Simulation summary

DFT-PBE predicts that hafnium incorporated on the tungsten sublattice (Hf_W) (3-fold site) in Ti3W3Al2C4 (P-3m1) (doped with 16.7% hafnium) has a N(E) within ~0.4 eV of E_F of 0.384 states/eV per atom.
When ZnS (F-43m) is measured, the volume is 20.51 Å³/atom (diffraction). PET-OMat-S (machine-learned potential) predicts that zinc-blende ZnS has a V/N of 20 Å3/atom.
DFT-PBEsol gives a two-dimensional structure of SnBiSbTe4 a computed largest energy gap near the Fermi level of 0.631 eV and a computed E_LUMO − E_HOMO of 0.631 eV.
AM05 gives a neutral oxygen self-interstitial (O_i) in rutile (TiO2) (O-rich limit, 24-atom supercell) (remark: doubtful: it includes the strain energy of another functional's geometry) a defect formation energy of 1.9 eV.